Computed values

1. O4 Si1 Zr1 in P4/nbm: DFT-PBE (remark: doubtful) mean electron mass 2.07 m_e
2. Al2AsSb in P3m1: PBEsol+D3 hole mass (harmonic mean over directions) 0.233 m_e, shear modulus (Hill average) 32.68 GPa, Young's modulus (Hill average) 83.69 GPa, elastic constant C11 109.5 GPa, elastic constant C12 43.61 GPa
3. chromium rhenium oxide (CrReO6) in P4mm: DFT-PBEsol density 5.474 g/cm³, mean distance to the nearest neighbour 1.747 Å, lattice constant a 5.130 Å, lattice constant c 3.851 Å, mean distance from the Re site to its 6 nearest neighbours 1.880 Å
4. fct CoPt: LDA (VWN) net moment 1.1 μB/atom; vs measured: net moment = 1.2 μB/atom
5. magnesium hydride (MgH2) in Pnma: GW (G0W0@PBE) calculated band gap 3.4 eV
6. Ga3Al2BN6 in Cm, at 2 GPa: DFT-PBEsol volume 10 Å³/atom
7. cobalt hafnium silicide (Co4Hf4Si7) in I4/mmm, -2% biaxial strain in the (001) plane: DFT-PBE volume 13 Å³/atom
8. BiVTe4 in P2/m, -3.6% biaxial strain in the (001) plane: DFT-PBEsol volume 27 Å³/atom
9. titanium ruthenium silicide (TiRuSi) in Pnma, +4.5% shear strain between [001] and [010]: DFT-PBEsol calculated band gap 0.0 eV
10. gallium selenide (GaSe), sheet, +1.5% uniaxial strain along a shortest lattice vector, other dimensions held: DFT-PBEsol mean electron mass 0.15 m_e
11. hafnium tungsten sulfide (HfWS4) in P-4m2: DFT-PBE density of states within about 0.2 eV of the Fermi level 0.754 states/eV per atom
12. SnSi5C6 in P3m1, -0.8% biaxial strain in the (0001) plane: GFN1-xTB (tight binding) calculated smallest direct gap 2.484 eV